Calculated properties

crystal	symmetry	system	experiment	theory	remark	highest-frequency Γ mode without LO–TO splitting [cm-1]
PtAl5	P-3m1	-	-	PET-OMat-S (machine-learned potential)	without LO-TO splitting	350
LiMgLaPd2	I-4m2, #119	+0.8% axial strain in the [100] direction	-	DFT (r2SCAN)	without LO-TO splitting	378
RbBrF2	P63/mmc, #194	-	-	DFT (r2SCAN)	without LO-TO splitting	503
Ni4Ag	R-3m, #166	keeping the Pd4Ag lattice	-	EAM (force field)	without LO-TO splitting	208
Be5STe4	R3m, #160	-	-	MACE-MPA-0 (machine-learned potential)	without LO-TO splitting	548
Y2O2BrI	P4mm	+6.75% shear strain between [110] and [001]	-	r²SCAN+D3(BJ)	without LO-TO splitting	532
ZrMg2Ga	I4/mmm	on the lattice of ZrIn2Ga	-	hybrid DFT (HSE06)	without LO-TO splitting	286
alpha-Bi2SeO5	-	-1.6% (100) biaxial strain	-	rVV10	without LO-TO splitting	746
RbZnAs	P63/mmc, #194	-	-	vdW-DF-cx	without LO-TO splitting	243
Cs2K2ZnP2	R-3m, #166	-	-	DFT (r2SCAN)	without LO-TO splitting	414
Co2NiAl	P4/mmm, #123	uniaxial ε_[110] = -3%, ε⊥ = 0	-	hybrid DFT (HSE06)	without LO-TO splitting	366
chalcopyrite silver gallium sulfide	-	+1.5% axial strain in the [001] direction	unstrained AgGaS2 (I-42d): highest zone-centre phonon = 368.3 cm⁻¹ (E(TO) mode)	DFT-LDA	without LO-TO splitting	360
CaRu2GeAs	I4mm, #107	+1% (100) biaxial strain	-	DFT (PBEsol)	without LO-TO splitting	285
NiAuTe	P4/nmm	-	-	DFT (PBEsol)	without LO-TO splitting	178
PtNi3	R-3m	-	-	EAM (force field)	without LO-TO splitting	300
Cd2STe	R-3m, #166	-	-	PET-OMAD-S (machine-learned potential)	without LO-TO splitting	237
Mo2RuCu	Fm-3m, #225	-	-	PET-OMat-S (machine-learned potential)	without LO-TO splitting	174
AuSn2Sb	R-3m	+2% biaxial strain in the (0001) plane	-	DFT (PBEsol)	without LO-TO splitting	121
hafnium silicate (HfSiO4)	Pnc2, #30	keeping the SiGeO4 lattice	unstrained HfSiO4 (I41/amd): highest zone-centre phonon = 1022 cm⁻¹ (powder, Raman spectroscopy)	r²SCAN+D3(BJ)-ATM	without LO-TO splitting	1133
chalcopyrite CdSnSb2	-	-1.2% (100) biaxial strain	-	DFT (r2SCAN)	without LO-TO splitting	182
MnP-type platinum monogermanide	Pnma, #62	-1.5% (100) biaxial strain	-	DFT (PBEsol)	without LO-TO splitting	255
Fe2CuAl3	P4/mmm	+1.5% uniaxial strain along [110], other dimensions held	-	PET-OMat-S (machine-learned potential)	without LO-TO splitting	360
Y2ZnSi2	Immm, #71	-	-	DFT (PBEsol)	without LO-TO splitting	352
CdSnPAs	I212121	+2% biaxial strain in the (100) plane, other dimensions held	-	PET-OMAD-S (machine-learned potential)	without LO-TO splitting	302
Pb2SeTe	Pmm2, #25	+0.8% axial strain in the [010] direction	-	PET-MAD-S 1.6 (machine-learned potential)	without LO-TO splitting	87
B4PAsSb2	R3m, #160	-	-	PET-OMat-S+D3(BJ) (machine-learned potential)	without LO-TO splitting	761
Ni8Al3B	P422, #89	-	-	hybrid DFT (HSE06)	without LO-TO splitting	576
TiAg2	P6/mmm	-	-	MACE-MPA-0 (machine-learned potential)	without LO-TO splitting	183
infinite-layer SrCuO2	P4/mmm	+0.75% uniaxial strain along [100]	unstrained SrCuO2 (Cmcm): highest zone-centre phonon = 580 cm⁻¹ (single crystal, polarized far-infrared reflectivity fit)	PET-OMAD-S (machine-learned potential)	without LO-TO splitting	516
La4Ga3Si5	Cm, #8	-	-	DFT (PBEsol)	without LO-TO splitting	403
In2GaAl2As5	R3m, #160	under 1 GPa	-	DFT (PBEsol)	without LO-TO splitting	372
CsRb3Sr2Ca2As4	Fmm2, #42	under 1.5 GPa	-	DFT (r2SCAN)	without LO-TO splitting	218